DFT results

Formula, Space group, Case, Theory, Remark, Result, experiment
O4VW, Pc, -, PBEsol, -, volume 10 Å³/atom, -
Al4P3As, Amm2, -, PBE, -, lowest optical phonon at the zone centre (negative if imaginary) 86.60 cm⁻¹; mean electronic relative permittivity 8.432; long-wavelength refractive index (mean over directions) 2.904, -
ScIn2AlO6, R3, -, PBEsol, -, theoretical band gap 2.6 eV, -
Sb4Te3Se3, Cm, -1.5% biaxial strain in the (001) plane, LDA, -, longest distance from Te to its first shell of neighbours 3.350 Å; strain normal to the (001) plane 1.476 %, -
HfO8Zr3, P-4m2, -, GW (G0W0 from PBE), -, theoretical smallest direct gap 5.695 eV, -
BaO6PbZr2, Pmm2, shear strain of +2.25% between the [001] and [100] directions, MACE-MPA-0 (machine-learned potential), -, energy relative to the unstrained cell 1.245 meV/atom; shear stress 1.162 GPa, -
orthorhombic perovskite barium titanate, -, biaxially strained by +3% in the (001) plane, LDA, -, volume 13 Å³/atom, unstrained BaTiO3 (Amm2): volume = 12.85 Å³/atom (diffraction)
ZnSnN2 (zinc tin nitride), R3m, -, LDA, doubtful: it includes the strain energy of another functional's geometry, formation energy -0.1 eV/atom, -
ZnSnO3, C2/m, "+2% uniaxial strain along [010], other dimensions held", PET-OMat-S (machine-learned potential), -, "energy relative to the unstrained cell 4.071 meV/atom; uniaxial stress, positive in tension 5.019 GPa", -
Al2BiO6Y, R32, -, r2SCAN, -, theoretical smallest direct gap 3.210 eV, -
BaNbO6SrZr, P4mm, -, LDA, -, density of states within about 0.2 eV of the Fermi level 0.201 states/eV per atom, -
MgO2Zn, R-3m, uniaxially strained by -1% along [0001], AM05, -, theoretical band gap 2.6 eV, Mg0.5Zn0.5O (alloy): band gap = 4.5 eV (film)
MoO6W, P4/mmm, -, revPBE, -, formation energy -2.0 eV/atom, -
zinc-blende SiGe, F-43m, -0.8% biaxial strain in the (110) plane, PBE, -, volume 22 Å³/atom, -
cubic BaCl2, Fm-3m, -, PET-OMAD-S+D3(BJ) (machine-learned potential), -, elastic Debye temperature 156.8 K, -
Dy2IrNi, Fm-3m, uniaxially strained by +0.5% along [001], PET-OMat-S (machine-learned potential), -, volume 20 Å³/atom, -
PdPtW, Imm2, biaxially strained by -2.4% in the (001) plane, PBE, -, density of states within about 0.2 eV of the Fermi level 0.545 states/eV per atom; mean Fermi velocity 5.181 10⁵ m/s, -
BaLi2, P6/mmm, -, PET-OMat-S (machine-learned potential), -, formation energy 0.1 eV/atom, -
Li2FeTe2, P-4m2, +0.5% biaxial strain in the (001) plane, SevenNet-l3i5 (machine-learned potential), not the ground state, "energy relative to the unstrained cell 0.144 meV/atom; mean in-plane stress, positive in tension 0.182 GPa", -
PbSSnTe, Pmmn, "uniaxial [001] strain of +2.4%, laterally clamped", PBE, without LO-TO splitting, highest zone-center phonon 160 cm-1, -
Cl9In5, R-3c, biaxially strained by -2.4% in the (0001) plane, PBEsol, -, "energy relative to the unstrained cell 4.436 meV/atom; mean in-plane stress, positive in tension -1.087 GPa", -
TiTaMo4, Amm2, +2.4% uniaxial strain along [001], rVV10, -, density of states within about 0.2 eV of the Fermi level 0.664 states/eV per atom, -
orthorhombic LaTiO3, Pnma, -, PET-OMat-S (machine-learned potential), -, volume 13 Å³/atom, volume = 12.52 Å³/atom (diffraction)
CdZnO2, P-4m2, -, LDA, -, lowest optical phonon at the zone centre (negative if imaginary) 94.50 cm⁻¹, -
K2S6Sb2Zr, P-3, -, MACE-MPA-0 (machine-learned potential), -, volume 28 Å³/atom, -
C4SiSn, P3m1, -, MACE-MPA-0 (machine-learned potential), -, formation energy 0.8 eV/atom, -
I4LiNa3, P-43m, -, PW91, -, elastic constant C44 3.64 GPa, -
B6Cr2Y, Immm, -, SevenNet-l3i5 (machine-learned potential), -, lowest optical phonon at the zone centre (negative if imaginary) 141.7 cm⁻¹, -
LaYO3 (lanthanum yttrium oxide), P3m1, uniaxially strained by +1% along [11-20], PBEsol, -, mean transverse strain -0.428 %, -
spinel CoNi2O4, Fd-3m, -, PBE+U, -, magnetic moment 0.1 μB/atom, -
AlCoFeMn, F-43m, -, RPBE, -, density of states within about 0.2 eV of the Fermi level 1.007 states/eV per atom; mean Fermi velocity 0.961 10⁵ m/s; spin polarisation near the Fermi level 96.39 %; largest spin moment on one atom 2.514 μB, -
ReSeTe, P-3m1, -, RPBE, -, density of states within about 0.2 eV of the Fermi level 0.757 states/eV per atom, -